Formula  Space group  System  Method  Result  experiment
Ga2NAs  P3m1  -  GGA-PBE  lattice constant a 3.630 Å; lattice constant c 6.098 Å; density 5.450 g/cm³; mean distance to the nearest neighbour 2.118 Å; shortest distance between two atoms 1.971 Å  -
NbW2ReS8  Pmm2  Ta_W (site 2 of 2), 1 out of 4  r2SCAN+D3(BJ)  lattice constant a 3.258 Å; lattice constant b 12.02 Å; lattice constant c 5.579 Å; mean distance from the doped site to its 6 nearest neighbours 2.444 Å; change in volume per atom 1.408 %  -
SnSi3Ge4  P3m1  P_Ge (site 3 of 4), 1 out of 16  GGA-PBEsol  lattice constant a 4.022 Å; lattice constant c 13.16 Å; mean distance from the doped site to its 4 nearest neighbours 2.416 Å; change in volume per atom -0.393 %  -
SnSSe  P3m1  P substituting for Se (site 2 of 3), 1 in 12  PBE+D3(BJ)  lattice constant a 3.734 Å; lattice constant c 17.95 Å; mean distance from the doped site to its 3 nearest neighbours 2.612 Å; change in volume per atom -0.609 %  -
Ta3Sn  Pm-3n  Hf_Ta, with 16.7% hafnium  GGA-PBEsol  lattice constant a 5.301 Å; mean distance from the doped site to its 14 nearest neighbours 3.086 Å; change in volume per atom 2.153 %  -
wurtzite ZnS  P63mc  Br_S, 1 out of 18  r²SCAN  lattice constant a 3.845 Å; lattice constant c 6.305 Å; mean distance from the doped site to its 4 nearest neighbours 2.644 Å; change in volume per atom 2.947 %  -
Mo4S3Te5  Pm  Se_S (site 3 of 3), 1 out of 6  rev-vdW-DF2  lattice constant a 5.876 Å; lattice constant b 3.403 Å; lattice constant c 13.76 Å; mean distance from the doped site to its 3 nearest neighbours 2.545 Å; change in volume per atom 0.761 %  -
BaSbCl  Cc  -  GGA-PBE  lattice constant a 9.811 Å; lattice constant b 5.295 Å; lattice constant c 10.04 Å; density 4.282 g/cm³; mean distance to the nearest neighbour 2.992 Å; β of the conventional cell 118.8 °  -
L12 AuCu3  Pm-3m  -  GGA-PBE  lattice constant a 3.784 Å  a = 3.74 Å (ordered cubic)
ZrTi4N5  Immm  -  r²SCAN  lattice constant a 3.049 Å; lattice constant b 4.330 Å; lattice constant c 15.29 Å; density 5.804 g/cm³; mean distance to the nearest neighbour 2.126 Å; shortest distance between two atoms 2.116 Å  -
cubic perovskite BaRuO3  -  -  GGA-PBE  lattice constant a 4.042 Å; density 7.203 g/cm³; mean distance to the nearest neighbour 2.188 Å; mean distance from Ba to its 12 nearest neighbours 2.858 Å  a = 4.006 Å (powder X-ray diffraction)
SrZrPd4Ga4  Cmm2  Pt_Pd (site 2 of 3), 1 out of 12  GGA-PBE  lattice constant a 5.913 Å; lattice constant b 5.919 Å; lattice constant c 10.79 Å; mean distance from the doped site to its 5 nearest neighbours 2.588 Å; change in volume per atom -0.002 %  -
beta-ZrSi  Cmcm  -  GGA-PBEsol  lattice constant a 3.728 Å; lattice constant b 9.879 Å; lattice constant c 3.743 Å; density 5.749 g/cm³; mean distance to the nearest neighbour 2.577 Å; shortest distance between two atoms 2.431 Å  a = 3.764, b = 9.917, c = 3.748 Å (diffraction, on the paper's own axes); ZrSi (phase not stated): density 5.654 g/cm³ (X-ray)
Sn5GeSi10  P2  Mg_Sn (site 2 of 4), 1 out of 10  r²SCAN  lattice constant a 5.724 Å; lattice constant b 11.58 Å; lattice constant c 5.879 Å; mean distance from the doped site to its 4 nearest neighbours 2.599 Å; change in volume per atom -0.135 %  -
ZrSiSe  P4/nmm  -  GGA-PBEsol  lattice constant a 3.606 Å; lattice constant c 8.300 Å; density 6.103 g/cm³; mean distance to the nearest neighbour 2.676 Å; shortest distance between two atoms 2.550 Å  a = 3.624, c = 8.36 Å (diffraction), density 5.98 g/cm³ (tetragonal, X-ray density)
W2Mo  I4/mmm  -  GGA-PBEsol  lattice constant a 3.145 Å; lattice constant c 9.448 Å; density 16.48 g/cm³; mean distance to the nearest neighbour 2.724 Å; shortest distance between two atoms 2.724 Å  -
Ni2SbAs  P-6m2  -  GGA-PBEsol  lattice constant a 3.762 Å; lattice constant c 5.022 Å; density 8.473 g/cm³; mean distance to the nearest neighbour 2.454 Å; shortest distance between two atoms 2.399 Å  -
ZrTe2  P-3m1  +1% biaxial strain in the (0001) plane  PBE+D3(BJ)  lattice constant a 3.904 Å; lattice constant c 6.518 Å  unstrained ZrTe2 (P-3m1): a = 3.956, c = 6.657 Å
delafossite PdCoO2  R-3m  -  GGA-PBEsol  lattice constant a 2.813 Å; lattice constant c 17.63 Å; density 8.136 g/cm³; mean distance to the nearest neighbour 1.909 Å; mean distance from Pd to its 2 nearest neighbours 1.983 Å  a = 2.831, c = 17.746 Å (delafossite 3R, hexagonal setting, powder X-ray diffraction)
BeBr2  Ibam  -  PBE+D3(BJ)  lattice constant a 5.521 Å; lattice constant b 10.45 Å; lattice constant c 5.501 Å; density 3.534 g/cm³; mean distance to the nearest neighbour 2.188 Å; mean distance from Br to its 2 nearest neighbours 2.188 Å  a = 5.569, b = 10.405, c = 5.543 Å (diffraction, on the paper's own axes), density 3.465 g/cm³ (orthorhombic, 298 K)
TiPBr  -  two-dimensional (2D) nanosheet  r²SCAN  lattice constant a 3.565 Å; height between the outermost atoms 2.997 Å  -
CuNi  P4/mmm  -  GGA-PBEsol  lattice constant a 2.484 Å; lattice constant c 10.51 Å; density 9.393 g/cm³; mean distance to the nearest neighbour 2.456 Å; shortest distance between two atoms 2.427 Å  -
Sr2ZrTiO6  I4/m  -  GGA-PBEsol  lattice constant a 5.615 Å; lattice constant c 8.078 Å; density 5.351 g/cm³; mean distance to the nearest neighbour 2.100 Å; shortest distance between two atoms 1.962 Å  -
WMo2  P-3m1  Cr_W, 1 out of 9  r²SCAN  lattice constant a 4.454 Å; lattice constant c 2.727 Å; mean distance from the doped site to its 8 nearest neighbours 2.701 Å; change in volume per atom -0.981 %  -